DFT results

1. cubic Cd1 Mg3 Se4 in P-43m, no. 215, neutral Cd on the Mg site, 32-atom cell: DD-RSH-CAM theoretical largest energy gap near the Fermi level 3.557 eV, theoretical energy of the lowest unoccupied state relative to the highest occupied state 3.557 eV
2. LT-TiPtGe, Lu substitutional on Pt, 6.25% Lu: HSE06 (remark: doubtful: the cell's symmetry or starting geometry may have kept it from a lower structure) theoretical largest energy gap near the Fermi level 0.833 eV, theoretical energy of the lowest unoccupied state relative to the highest occupied state 0.833 eV, total magnetization of the cell 3 μB, largest atomic spin magnetic moment 0.742 μB
3. HfTi2O6 in P1, neutral O vacancy (site 3 of 6), 36-atom cell: HSE06 theoretical largest energy gap near the Fermi level 2.562 eV, theoretical energy of the lowest unoccupied state relative to the highest occupied state 1.605 eV, largest atomic spin magnetic moment 0.705 μB
4. monoclinic Pb4 S3 Te1 in Cm, no. 8, Sb substitutional on Pb (site 2 of 3), 25% Sb: rVV10 theoretical largest energy gap near the Fermi level 0.255 eV, theoretical energy of the lowest unoccupied state relative to the highest occupied state 0.000 eV
5. Fr2Te3 in Cc: HSE06 theoretical largest energy gap near the Fermi level 1.058 eV, theoretical energy of the lowest unoccupied state relative to the highest occupied state 1.058 eV
6. ZnCrAlS4 in Imma, Pb substituting for Al, 1 in 4: HISS (remark: doubtful: the moment doesn't fit the electron count, so bands are partly filled on this k-mesh) theoretical largest energy gap near the Fermi level 0.356 eV, theoretical energy of the lowest unoccupied state relative to the highest occupied state 0.000 eV, total magnetization of the cell 11.5 μB, largest atomic spin magnetic moment 2.960 μB
7. orthorhombic AgCNS in Pnnm: B3LYP theoretical largest energy gap near the Fermi level 3.655 eV, theoretical energy of the lowest unoccupied state relative to the highest occupied state 3.655 eV; vs lab value: AgCNS (C2/c): band gap = 3.4 eV (powder, nanostructure, diffuse reflectance)
8. monoclinic O8 Ta2 Zn3 in C2/c, no. 15: evGW@r2SCAN theoretical largest energy gap near the Fermi level 6.297 eV, theoretical energy of the lowest unoccupied state relative to the highest occupied state 6.297 eV; vs lab value: band gap = 4.5 eV (powder, UV-Vis diffuse reflectance)
9. Y2BiSbO8 in Cmmm: LDA theoretical largest energy gap near the Fermi level 1.236 eV, theoretical energy of the lowest unoccupied state relative to the highest occupied state 0.107 eV
10. trigonal In2 N6 Sc3 Y1 in P3m1, no. 156, S substitutional on N (site 1 of 6), 1 in 24: r2SCAN theoretical largest energy gap near the Fermi level 0.874 eV, theoretical energy of the lowest unoccupied state relative to the highest occupied state 0.000 eV
11. delafossite YCuO2 in R-3m: M05 theoretical largest energy gap near the Fermi level 5.081 eV, theoretical energy of the lowest unoccupied state relative to the highest occupied state 5.081 eV; vs lab value: YCuO2 (phase not stated): optical gap = 3.5 eV
12. monoclinic Al3 As2 Ga3 P4 in Cm, no. 8, Zn substitutional on Ga (site 3 of 3), 1 in 9: r2SCAN theoretical largest energy gap near the Fermi level 1.564 eV, theoretical energy of the lowest unoccupied state relative to the highest occupied state 0.000 eV
13. A-type Y2O3, Na substitutional on Y, 1 in 18: MS0 theoretical largest energy gap near the Fermi level 4.776 eV, theoretical energy of the lowest unoccupied state relative to the highest occupied state 0.000 eV; vs lab value: undoped Y2O3 (Ia-3): band gap = 5.5 eV
14. wurtzite ZnSe in P63mc, Ag substituting for Zn, 1 in 18: HSE06 (remark: doubtful: the moment doesn't fit the electron count, so bands are partly filled on this k-mesh) theoretical largest energy gap near the Fermi level 2.110 eV, theoretical energy of the lowest unoccupied state relative to the highest occupied state 0.000 eV, total magnetization of the cell 0.748 μB, largest atomic spin magnetic moment 0.093 μB; vs lab value: undoped ZnSe (wurtzite, P63mc): band gap = 2.8 eV (0 K, direct)
15. orthorhombic Cd3 S2 Se2 Zn1 in Cmm2, no. 35, As substitutional on Se, 1 in 8: HSE06 (remark: doubtful: the run may have ended in a false, metastable or unconverged electronic or spin state) theoretical largest energy gap near the Fermi level 1.324 eV, theoretical energy of the lowest unoccupied state relative to the highest occupied state 0.000 eV
16. orthorhombic Cu2 Mg1 S4 Si1 in Pmn2_1, no. 31, B substitutional on Si, 1 in 4: HSE06 theoretical largest energy gap near the Fermi level 3.075 eV, theoretical energy of the lowest unoccupied state relative to the highest occupied state 0.000 eV; vs lab value: undoped Cu2 Mg1 S4 Si1 (Pmn21): band gap = 3.2 eV (powder, UV/Vis/NIR diffuse reflectance)